DFT results

vdW-DF2 run on cubic barium difluoride (Fm-3m, no. 225) finished: Γ-point TO mode frequency = 178 cm⁻¹; vs experiment: zone-centre TO phonon 184 cm⁻¹ (fluorite, 298 K)
HSE06 with spin-orbit coupling run on BrInSb2Se4 (C2/m, no. 12), r2SCAN+rVV10 optimized structure finished: computed VBM–CBM gap = 1.52 eV; vs experiment: band gap 1.35 eV (UV-vis diffuse reflectance)
HSEsol run on chalcopyrite CuGaS2 (I-42d) finished: a-axis lattice constant = 5.297 angstrom, unit cell dimension c = 10.439 angstrom; vs experiment: a = 5.36, c = 10.49 Å (chalcopyrite, 298 K)
HSEsol run on bismuth copper selenium oxide (BiCuOSe) (P4/nmm, no. 129) finished: bulk modulus = 95 GPa; vs experiment: bulk modulus 83 GPa (powder, synchrotron XRD in diamond anvil cell)
r2SCANh run on K2CuNbS4 (Fddd) finished: computed VBM–CBM gap = 2.92 eV
PBE0 run on AlAu2Hf (Fm-3m, no. 225) finished: a-axis lattice constant = 6.581 angstrom; vs experiment: a = 6.55 Å (Cu2AlMn type, from two-phase alloy of this nominal composition, X-ray powder diffraction)
HSEsol run on cubic perovskite barium iridium trioxide finished: a-axis lattice constant = 3.973 angstrom; vs experiment: a = 4.101 Å (diffraction)
r2SCANh run on NdB4 (P4/mbm) finished: volume per atom = 10.8 Å³/atom; vs experiment: volume 10.56 Å³/atom (diffraction)
OFR2 run on full-Heusler GaNbNi2 finished: volume per atom = 13.0 Å³/atom
G0W0 from r2SCAN, plus r2SCAN's shift by spin-orbit coupling run on MoO7SeZn2 (P2_1, no. 4), geometry: r2SCAN finished: computed VBM–CBM gap = 6.25 eV
optB88-vdW run on Cu3KS2 (C2/m, no. 12) finished: volume per atom = 18.1 Å³/atom; vs experiment: volume 18.23 Å³/atom (diffraction)
revPBE run on C40 CrSi2 (P6222) finished: a-axis lattice constant = 4.425 angstrom, unit cell dimension c = 6.387 angstrom; vs experiment: a = 4.431 Å (C40 type, 298 K)
HSE06+D3 run on Ba2CuO6Te (C2/m, no. 12) finished: computed VBM–CBM gap = 3.43 eV
B3LYP run on barium zinc fluoride (BaZnF4) (Cmc2_1, no. 36) finished: elastic stiffness constant C33 = 80.1 GPa, elastic stiffness constant C44 = 17.5 GPa, elastic stiffness constant C66 = 26.6 GPa
hybrid DFT (HSE06) run on CaPtO3 (Cmcm) finished: computed VBM–CBM gap = 3.17 eV
SCAN run on tetragonal caesium superoxide (I4/mmm, no. 139) finished: formation energy = -0.97 eV/atom; vs experiment: formation enthalpy -289.5 kJ/mol (single crystal, 298 K)
r2SCAN+D3 run on B2 OsTi (Pm-3m, no. 221) finished: volume per atom = 14.4 Å³/atom; vs experiment: volume 14.47 Å³/atom (diffraction)
r2SCANh run on manganic oxide (Mn2O3) (Pbca, no. 61) finished: volume per atom = 10.4 Å³/atom; vs experiment: volume 10.44 Å³/atom (diffraction)
rev-vdW-DF2 run on aluminium antimonide (AlSb) finished: volume per atom = 29.7 Å³/atom; vs experiment: volume 28.86 Å³/atom (diffraction)
G0W0 from PBE run on Bi2Cl8Hg3S2 (C2/m, no. 12), r2SCAN+rVV10 optimized structure finished: computed VBM–CBM gap = 4.33 eV; vs experiment: band gap 3.26 eV (optical measurement)
r2SCANh run on thulium(III) phosphate (TmPO4) (I4_1/amd, no. 141) finished: formation energy = -3.37 eV/atom; vs experiment: formation enthalpy -3.394 eV/atom (powder, 298.15 K, oxide-melt solution calorimetry)
DFT (r2SCAN) run on rock-salt barium monosulfide (Fm-3m, no. 225) finished: bulk modulus = 45 GPa; vs experiment: bulk modulus 55.6 GPa
BEEF-vdW run on Ti3GeC2 (P63/mmc) finished: G_iso = 129 GPa, E_iso = 311 GPa, Poisson coefficient ν in the isotropic approximation = 0.203, elastic stiffness constant C11 = 350 GPa, elastic stiffness constant C12 = 88.8 GPa, elastic stiffness constant C13 = 91.3 GPa; vs experiment: shear modulus 142 GPa (300 K, ultrasonic pulse echo), Young's modulus 323 GPa (ceramic), Poisson's ratio 0.196 (polycrystal, 298 K, resonant ultrasound spectroscopy)
HSE06+D3 run on cobalt gallate (CoGa2O4) (Imma, no. 74) finished: computed minimum vertical gap between the valence and conduction bands = 2.71 eV